{"compound": "AlCuCo", "space_group": "I4mm", "method": "MACE-MPA-0 (machine-learned potential)", "G_VRH [GPa]": 64.19, "E_Hill [GPa]": 168.7, "elastic modulus C11 [GPa]": 188.3, "elastic modulus C12 [GPa]": 135.7, "elastic modulus C13 [GPa]": 131.5, "elastic modulus C33 [GPa]": 184.9}
{"compound": "WO3", "space_group": "P4/nmm", "method": "PBE", "G_VRH [GPa]": 90.87, "E_Hill [GPa]": 228.2, "elastic modulus C11 [GPa]": 333.0, "elastic modulus C12 [GPa]": 190.4, "elastic modulus C13 [GPa]": 83.68}
{"compound": "RuRh3Co2", "space_group": "C2/m", "method": "SevenNet-l3i5 (machine-learned potential)", "G_VRH [GPa]": 65.33, "E_Hill [GPa]": 177.4, "polycrystalline Poisson's ratio ν (Hill average)": 0.358, "polycrystalline longitudinal sound velocity [km s⁻¹]": 5.158, "transverse elastic wave velocity in the polycrystal [km s⁻¹]": 2.428, "Debye temperature Θ_D from the average sound velocity [K]": 344.4}
{"compound": "GaMn2CrN", "space_group": "P4/mmm", "system": "P4/mmm order with 33% unlike pairs", "method": "SevenNet-l3i5 (machine-learned potential)", "G_VRH [GPa]": 91.31, "E_Hill [GPa]": 235.8, "largest normal-mode wavenumber at the simulation cell's Brillouin-zone center [cm-1]": 761.0, "relative energy vs. Pmm2 ordering [meV/atom]": 3.706, "polycrystalline Poisson's ratio ν (Hill average)": 0.291, "polycrystalline longitudinal sound velocity [km s⁻¹]": 6.418}
{"compound": "W2InCuO8", "space_group": "P2", "method": "PET-OMAD-S+D3(BJ) (machine-learned potential)", "G_VRH [GPa]": 50.45, "E_Hill [GPa]": 136.0, "polycrystalline Poisson's ratio ν (Hill average)": 0.348, "polycrystalline longitudinal sound velocity [km s⁻¹]": 5.128, "transverse elastic wave velocity in the polycrystal [km s⁻¹]": 2.477, "Debye temperature Θ_D from the average sound velocity [K]": 368.9}
{"compound": "MoZr4N5", "space_group": "R-3m", "method": "MACE-MPA-0 (machine-learned potential)", "G_VRH [GPa]": 100.5, "E_Hill [GPa]": 264.4, "elastic modulus C11 [GPa]": 375.5, "elastic modulus C12 [GPa]": 170.7, "elastic modulus C13 [GPa]": 184.1, "elastic modulus C33 [GPa]": 319.1}
{"compound": "AlAuN2", "space_group": "R3m", "method": "PET-MAD-S 1.6 (machine-learned potential)", "G_VRH [GPa]": 45.66, "E_Hill [GPa]": 125.1, "elastic modulus C11 [GPa]": 239.2, "elastic modulus C12 [GPa]": 122.5, "elastic modulus C13 [GPa]": 106.8, "elastic modulus C33 [GPa]": 298.8}
{"compound": "ordered RuGe0.25Si0.75", "space_group": "R3", "method": "PET-OMAD-S+D3(BJ) (machine-learned potential)", "G_VRH [GPa]": 97.50, "E_Hill [GPa]": 253.8, "elastic modulus C11 [GPa]": 356.9, "elastic modulus C12 [GPa]": 151.0, "elastic modulus C13 [GPa]": 133.2, "elastic modulus C33 [GPa]": 369.1}
{"compound": "FeAu2Ni", "space_group": "P4/mmm", "method": "MACE-MPA-0 (machine-learned potential)", "remark": "not the ground state", "G_VRH [GPa]": 50.14, "E_Hill [GPa]": 135.8, "elastic modulus C11 [GPa]": 206.8, "elastic modulus C12 [GPa]": 119.8, "elastic modulus C13 [GPa]": 138.4, "elastic modulus C33 [GPa]": 189.6}
{"compound": "La2MgSiO6", "space_group": "P4/mmm", "method": "SevenNet-l3i5 (machine-learned potential)", "G_VRH [GPa]": 100.0, "E_Hill [GPa]": 252.7, "elastic modulus C11 [GPa]": 291.5, "elastic modulus C12 [GPa]": 121.6, "elastic modulus C13 [GPa]": 116.0, "elastic modulus C33 [GPa]": 311.2}
{"compound": "Ni", "space_group": "Fm-3m", "method": "SevenNet-l3i5 (machine-learned potential)", "G_VRH [GPa]": 85.90, "E_Hill [GPa]": 227.6, "elastic modulus C11 [GPa]": 282.9, "elastic modulus C12 [GPa]": 183.3, "elastic modulus C44 [GPa]": 123.8, "expt.": "shear modulus 75 GPa (fcc), Young's modulus 215 GPa (fcc), C11 250 GPa (298 K), C12 153 GPa (298 K), C44 125 GPa (cubic, single crystal, 298 K)"}
{"compound": "TiSnSi2O8", "space_group": "Pmmm", "method": "rigid-ion Morse (force field)", "G_VRH [GPa]": 118.5, "E_Hill [GPa]": 309.0}
{"compound": "lead selenate", "space_group": "C2/c", "method": "SevenNet-l3i5 (machine-learned potential)", "G_VRH [GPa]": 10.88, "E_Hill [GPa]": 28.66}
{"compound": "wurtzite AlAs", "space_group": "P63mc", "method": "CHGNet 0.3.0 (machine-learned potential)", "G_VRH [GPa]": 11.92, "E_Hill [GPa]": 33.50, "elastic modulus C11 [GPa]": 66.25, "elastic modulus C12 [GPa]": 49.14, "elastic modulus C13 [GPa]": 52.99, "elastic modulus C33 [GPa]": 100.9, "expt.": "AlAs (F-43m): shear modulus 42.4 GPa, Young's modulus 116 GPa"}
{"compound": "GaIn2NAs2", "space_group": "P3m1", "method": "MACE-MPA-0 (machine-learned potential)", "G_VRH [GPa]": 26.43, "E_Hill [GPa]": 69.85, "elastic modulus C11 [GPa]": 108.5, "elastic modulus C12 [GPa]": 44.13, "elastic modulus C13 [GPa]": 38.96, "elastic modulus C33 [GPa]": 126.1}
{"compound": "NbCs3O8", "space_group": "I-42m", "method": "MACE-MPA-0 (machine-learned potential)", "G_VRH [GPa]": 12.36, "E_Hill [GPa]": 32.76, "elastic modulus C11 [GPa]": 58.54, "elastic modulus C12 [GPa]": 20.74, "elastic modulus C13 [GPa]": 17.93, "elastic modulus C33 [GPa]": 52.19}
{"compound": "fcc strontium", "method": "PBE", "G_VRH [GPa]": 6.09, "E_Hill [GPa]": 15.61, "elastic modulus C11 [GPa]": 15.18, "elastic modulus C12 [GPa]": 10.26, "elastic modulus C44 [GPa]": 10.99, "polycrystalline Poisson's ratio ν (Hill average)": 0.281, "expt.": "shear modulus 6.03 GPa, Young's modulus 15.7 GPa (fcc, 300 K, annealed), C11 14.7 GPa (single crystal, 298 K), C12 9.9 GPa (single crystal, 298 K), C44 9.9 GPa (from measured phonon spectra), Poisson's ratio 0.28 (fcc, polycrystal, derived from measured elastic moduli)"}
{"compound": "wurtzite cadmium telluride", "method": "r2SCAN", "G_VRH [GPa]": 13.68, "E_Hill [GPa]": 36.84, "elastic modulus C11 [GPa]": 59.27, "elastic modulus C12 [GPa]": 33.12, "elastic modulus C13 [GPa]": 26.68, "expt.": "CdTe (F-43m): shear modulus 14 GPa (polycrystal, 298 K); CdTe (cubic, F-43m): Young's modulus 36.52 GPa"}
{"compound": "GaInLu2O6", "space_group": "R3", "method": "SevenNet-l3i5 (machine-learned potential)", "G_VRH [GPa]": 65.42, "E_Hill [GPa]": 172.8, "elastic modulus C11 [GPa]": 275.9, "elastic modulus C12 [GPa]": 136.0, "elastic modulus C13 [GPa]": 107.7, "elastic modulus C33 [GPa]": 211.0}
{"compound": "ordered Hf0.5Zr0.5O2", "space_group": "P21/c", "method": "SevenNet-l3i5+D3(BJ) (machine-learned potential)", "G_VRH [GPa]": 89.92, "E_Hill [GPa]": 236.1, "energy relative to the Pmmn phase [meV/atom]": 16.91, "polycrystalline Poisson's ratio ν (Hill average)": 0.313, "polycrystalline longitudinal sound velocity [km s⁻¹]": 6.780, "transverse elastic wave velocity in the polycrystal [km s⁻¹]": 3.537}
{"compound": "Ge7C", "space_group": "Pmn21", "method": "PBEsol", "G_VRH [GPa]": 50.16, "E_Hill [GPa]": 124.3, "polycrystalline Poisson's ratio ν (Hill average)": 0.239, "Vickers hardness predicted by an empirical model [GPa]": 7.574, "polycrystalline longitudinal sound velocity [km s⁻¹]": 5.168, "transverse elastic wave velocity in the polycrystal [km s⁻¹]": 3.028}
{"compound": "In5As4Sb", "space_group": "R3m", "method": "MACE-MPA-0+D3(BJ) (machine-learned potential)", "G_VRH [GPa]": 18.20, "E_Hill [GPa]": 49.02, "elastic modulus C11 [GPa]": 84.47, "elastic modulus C12 [GPa]": 40.25, "elastic modulus C13 [GPa]": 34.85, "elastic modulus C33 [GPa]": 90.01}
{"compound": "NiIrSi4", "space_group": "R-3m", "method": "PET-OMat-S (machine-learned potential)", "G_VRH [GPa]": 33.18, "E_Hill [GPa]": 93.00, "elastic modulus C11 [GPa]": 195.4, "elastic modulus C12 [GPa]": 131.6, "elastic modulus C13 [GPa]": 137.4, "elastic modulus C33 [GPa]": 213.9}
{"compound": "EuAgO2", "space_group": "R-3m", "method": "SevenNet-l3i5 (machine-learned potential)", "G_VRH [GPa]": 22.19, "E_Hill [GPa]": 61.55, "elastic modulus C11 [GPa]": 124.6, "elastic modulus C12 [GPa]": 57.76, "elastic modulus C13 [GPa]": 69.07, "elastic modulus C33 [GPa]": 201.7}